Calculated properties

Q: What does EAM (force field) give for trigonal WMo₂ [P3̄m1, trigonal] (+3.6% isotropic strain within the (0001) plane) (remark: without LO-TO splitting)?
A: The highest zone-center phonon frequency is 229 cm-1.

Task: estimate the PBEsol result for rhombohedral Bi₃Sb₂Te₅ [R3̄m, rhombohedral] (under 6 GPa).
Answer: lattice constant a 4.742 Å, lattice constant c 42.73 Å, density 9.031 g/cm³, mean distance to the nearest neighbour 3.080 Å, shortest distance from Sb to its first shell of neighbours 3.052 Å and longest distance from Sb to its first shell of neighbours 3.070 Å

Task: estimate the r2SCAN result for sphalerite (ZnS).
Answer: energy relative to the P63mc (form 1) structure -1.32 meV/atom

Q: What does PBEsol give for monoclinic Fe₃NiP₄ [Pm, monoclinic] (+3% uniaxial strain parallel to [100])?
A: The longest distance from Ni to its first shell of neighbours is 2.724 Å and the mean transverse strain is -0.768 %.

Task: estimate the LDA result for hexagonal Ta₂WN₃ [P6̄, hexagonal].
Answer: density of states within about 0.2 eV of the Fermi level 0.361 states/eV per atom

Task: estimate the MACE-MPA-0 (machine-learned potential) result for Sr2VSnS6 [P-3m1].
Answer: elastic constant C11 47.75 GPa, elastic constant C12 29.84 GPa, elastic constant C13 16.79 GPa, elastic constant C33 56.95 GPa and elastic constant C44 -23.20 GPa

Task: estimate the PBE+U result for KMnZr2F11 [P-1].
Answer: formation energy -3.8 eV/atom

Q: What does PBEsol give for rock-salt PbS?
A: The volume is 26 Å³/atom.
In experiments on it, the volume is 26.06 Å³/atom (250 K, diffraction).

Q: What does r2SCAN give for monoclinic Sc₂InAl₃Cu₃O₁₂ [Cm, monoclinic]?
A: The volume is 11 Å³/atom.

Task: estimate the PET-MAD-S 1.6 (machine-learned potential) result for tetragonal Ru₂HgSi [P4/mmm, tetragonal] (-2.4% uniaxial strain parallel to [110]).
Answer: volume 14 Å³/atom

Task: estimate the PBE result for tetragonal GeAs₂S₂Te₂ [I4̄m2, tetragonal] (remark: doubtful: it includes the strain energy of another functional's geometry).
Answer: formation energy 0.1 eV/atom

Q: What does PET-OMat-S (machine-learned potential) give for Ag2IBr [P4/mmm]?
A: The formation energy is -0.4 eV/atom.

Q: What does PET-OMat-S (machine-learned potential) give for AuCd [Pm-3m] (on the lattice of AuZn)?
A: The bulk modulus is 237 GPa.

Q: What does PBE give for thortveitite-type Mg₂As₂O₇ (+1.5% isotropic strain within the (010) plane)?
A: The energy relative to the unstrained cell is 2.800 meV/atom and the mean in-plane stress, positive in tension is 2.438 GPa.

Task: estimate the HSE06@PBE result for orthorhombic BaO₂ [Pnma, orthorhombic].
Answer: theoretical smallest direct gap 5.280 eV

Task: estimate the GLLB-SC result for hexagonal GeO₂.
Answer: mean electron effective mass 0.48 m_e

Q: What does LDA give for tetragonal Pb₂HfNbO₆ [P4/mmm, tetragonal]?
A: The density of states within about 0.2 eV of the Fermi level is 0.366 states/eV per atom.

Task: estimate the GFN1-xTB (tight binding) result for beta-Sn.
Answer: lowest optical phonon at the zone centre (negative if imaginary) -53.06 cm⁻¹

Task: estimate the PBE+D3(BJ) result for monoclinic Cs₂SnPbCl₃Br₃ [Pm, monoclinic] (under 3 GPa).
Answer: mean electron effective mass 0.20 m_e

Q: What does PBE give for orthorhombic Nb₃Co₄Si₇ [Cmcm, orthorhombic]?
A: The net magnetic moment is 0.0 μB/atom.

Q: What does PBEsol give for A15 Nb3Ge [Pm-3n]?
A: The volume is 17 Å³/atom.
When it is measured, the volume is 17.25 Å³/atom (diffraction).

Q: What does PBEsol give for CoAl2 [Fddd]?
A: The formation energy is -0.4 eV/atom.

Q: What does PBEsol give for Mn2SSe [P-6m2] (+2% uniaxial strain along [1-100])?
A: The volume is 16 Å³/atom.

Task: estimate the PBE result for PbSrHf2O6 [P4mm].
Answer: volume 14 Å³/atom

Task: estimate the MACE-MPA-0 (machine-learned potential) result for rhombohedral InAl₃O₆ [R3̄, rhombohedral] (R3̄ chemical order, 12% hetero-pairs).
Answer: volume 10 Å³/atom

Q: What does SevenNet-0 (machine-learned potential) give for InBaH3 [Pm-3m]?
A: The shear modulus (Hill average) is 4.62 GPa, the Young's modulus (Hill average) is 13.21 GPa, the elastic constant C11 is 43.66 GPa, the elastic constant C12 is 25.54 GPa, the elastic constant C44 is 2.84 GPa and the Poisson's ratio (Hill average) is 0.430.

Task: estimate the GFN1-xTB (tight binding) result for trigonal AlB₅N₅P [P3m1, trigonal].
Answer: volume 10 Å³/atom

Task: estimate the MS2 result for zinc-blende CdSe [F4̄3m, cubic] (remark: doubtful: it includes the strain energy of another functional's geometry).
Answer: formation energy -0.6 eV/atom
Experimentally, CdSe (α, P63mc) has a formation enthalpy of -136.4 kJ/mol (298.15 K, emf).

Task: estimate the PET-MAD-S 1.6 (machine-learned potential) result for Ga5NP2As2 [R3m].
Answer: bulk modulus 83 GPa

Q: What does PBEsol give for rhombohedral Zn₂HfSnO₆ [R3, rhombohedral]?
A: The elastic constant C33 is 252.9 GPa, the elastic constant C44 is 76.53 GPa, the Poisson's ratio (Hill average) is 0.313, the longitudinal speed of sound in a polycrystal is 6.158 km/s, the transverse speed of sound in a polycrystal is 3.211 km/s and the elastic Debye temperature is 475.5 K.

Q: What does LDA give for monoclinic In₃AlB₂N₆ [Cm, monoclinic] (remark: doubtful: it includes the strain energy of another functional's geometry)?
A: The formation energy is -0.4 eV/atom.

Q: What does PET-MAD-S 1.6 (machine-learned potential) give for rhombohedral ZnHfP₂ [R3m, rhombohedral]?
A: The shear modulus (Hill average) is 17.90 GPa, the Young's modulus (Hill average) is 49.49 GPa, the elastic constant C11 is 110.8 GPa, the elastic constant C12 is 56.38 GPa, the elastic constant C13 is 48.27 GPa and the elastic constant C33 is 104.3 GPa.